Hf5MoFe4 in P4/mmm, (110) surface, 4.4 Å film | DFT-HSE06 | electron work function: 3.86 eV
ScTi3 in Cmcm | DFT-r2SCAN | D(E) averaged from about 0.2 eV below to about 0.2 eV above EF: 0.823 states/eV per atom
PdAgF4, (100) surface slab, ~11 Å slab cut parallel to {110} of the tetragonal parent structure, with Cl occupying the outermost F sites | PBEsol+DMFT | long-time d-shell moment in the paramagnet (maximum over sites): 1.580 Bohr magnetons | instantaneous d-shell moment (maximum over sites): 1.716 Bohr magnetons
Ra2CaWO6 in Fm-3m | DFT-PBEsol | me*: 0.74 m_0
W5Ag, (010) surface slab, ≈14-Å-thick layer, film plane {100} in the underlying cubic frame, outermost W exchanged for Ta | HSE12s | electron work function: 4.38 eV
(110)-oriented Fe2CoAl surface in F-43m, d_slab = 4.0 Å | HISS (remark: doubtful: it includes the strain energy of another functional's geometry) | surface energy γ: 1.63 J m⁻²
MoSn2 in I4/mcm | DFT-r2SCAN | lattice parameter along the a axis: 6.788 Å | lattice parameter c: 5.411 Å
CsRu2As2 in I4/mmm, neutral Ru interstitial (Ru_i), cell size N_atoms = 25 | DFT-PBEsol | D(E) averaged from about 0.4 eV below to about 0.4 eV above EF: 0.845 states/eV per atom
ZrGeO4 in I41/a, Ni substituting for Zr, 1 in 4 | DFT-HSE06 | lattice parameter along the a axis: 4.798 Å | lattice parameter c: 10.67 Å | ⟨d⟩ from the doped site to its 8 NNs: 2.193 Å | relative change in volume per atom: -1.623 %
Hg2ZnO3 in Cmc21 | MACE-MPA-0+D3(BJ) (machine-learned potential) | cell volume per atom: 15.9 Å^3/atom
orthorhombic perovskite CaRuO3 | DFT-PBEsol | lattice parameter along the a axis: 5.534 Å | cell parameter along the b axis: 7.605 Å | lattice parameter c: 5.269 Å | mass per unit volume: 5.666 g/cc | ⟨dNN⟩: 2.037 Å | average nearest-neighbor distance around Ca (CN = 8): 2.446 Å; vs experiment: a = 5.534, b = 7.662, c = 5.356 Å (synchrotron powder X-ray diffraction, on the paper's own axes)
(001)-oriented NiAu surface in P4/nmm, d_slab = 13.9 Å | optPBE-vdW (remark: doubtful: it includes the strain energy of another functional's geometry) | surface energy γ: 0.93 J m⁻²
delta-WN in P-6m2, Ag substituting for W, 1 in 18 | DFT-HSE06 | D(E) averaged from about 0.4 eV below to about 0.4 eV above EF: 0.300 states/eV per atom
TiMoGe2Si2 in F222 | PBEsol+DMFT | long-time d-shell moment in the paramagnet (maximum over sites): 0.125 Bohr magnetons | instantaneous d-shell moment (maximum over sites): 1.724 Bohr magnetons | mass enhancement factor: 1.099
Pt3Ag in P-6m2 | r²SCAN+rVV10 | D(E) averaged from about 0.4 eV below to about 0.4 eV above EF: 1.039 states/eV per atom
Bi12O6GeS11 in Cmm2 | DFT (LDA) (remark: doubtful: the moment doesn't fit the electron count, so bands are partly filled on this k-mesh) | highest spin moment of any atom: 0.889 Bohr magnetons
(110)-oriented TaRhCoZn surface in F-43m, d_slab = 8.5 Å | DFT-PBEsol | ⟨dNN⟩: 2.491 Å | film thickness (nucleus to nucleus): 6.823 Å | shortest interatomic distance: 2.435 Å
CdZn4Se4Te in Cm, neutral vacancy on the Se sublattice (V_Se) (site 1 of 4), cell size N_atoms = 30 | DFT-PBEsol (remark: doubtful) | total magnetic moment per cell: 0.444 Bohr magnetons | highest spin moment of any atom: 0.031 Bohr magnetons
Sr3PdCu in P21/m | DFT-PBEsol | cell volume per atom: 31.7 Å^3/atom
(101)-oriented VRu3Ge2 surface in P4/mmm, d_slab = 8.5 Å | DFT-HSE06 | computed VBM–CBM gap: 0.00 eV
TaMoS4 in Pmma | optPBE-vdW | D(E) averaged from about 0.4 eV below to about 0.4 eV above EF: 0.498 states/eV per atom
TiIrCo6 in P4/mmm, Pt incorporated on the Ir sublattice (Pt_Ir), 1 out of 4 | DFT-PBEsol | substitutional energy: 0.01 eV
YTa2N4 in Cmcm, As incorporated on the N sublattice (As_N) (next to 3 Ta and 2 Y), 1 out of 24 | MACE-MPA-0 (machine-learned potential) | substitutional energy: 4.67 eV
skutterudite SrRu4Sb12, Ge incorporated on the Sb sublattice (Ge_Sb), 1 out of 24 | r²SCAN+D3(BJ)-ATM | D(E) averaged from about 0.4 eV below to about 0.4 eV above EF: 0.516 states/eV per atom
(001)-oriented TiMoSi surface in Pnma, d_slab = 4.0 Å | DFT-r2SCAN | D(E) averaged from about 0.2 eV below to about 0.2 eV above EF: 0.818 states/eV per atom
Nb3WMo4 in P4/mmm | DFT-PBEsol | ΔHf: -0.11 eV per atom
Ba2Pt2Ga2SnPbGe2 in C2 | HSE12s | computed VBM–CBM gap: 0.00 eV
MnCo2Ge in Fm-3m, Au substituting for Ge, 1 in 8 | DFT-PBEsol | substitutional energy: 1.70 eV
AgInSe2 in P3m1 | DFT-r2SCAN | D(E) averaged from about 0.4 eV below to about 0.4 eV above EF: 0.165 states/eV per atom
CaSb3 in C2/m, neutral Ca on the Sb site (Ca_Sb) (3-fold site), cell size N_atoms = 32 | DFT (LDA) | D(E) averaged from about 0.4 eV below to about 0.4 eV above EF: 0.294 states/eV per atom
(11-20)-oriented V2CoNi2Si4 surface in P3m1, d_slab = 5.6 Å | DFT-r2SCAN (remark: doubtful) | D(E) averaged from about 0.2 eV below to about 0.2 eV above EF: 0.446 states/eV per atom | spin polarisation of the electronic states near the Fermi level: 11.66 % | highest spin moment of any atom: 2.179 Bohr magnetons
KCa2O6I in R3, neutral vacancy on the Ca sublattice (V_Ca) (site 1 of 2), cell size N_atoms = 40 | DFT-r2SCAN | total magnetic moment per cell: 2 Bohr magnetons | highest spin moment of any atom: 0.369 Bohr magnetons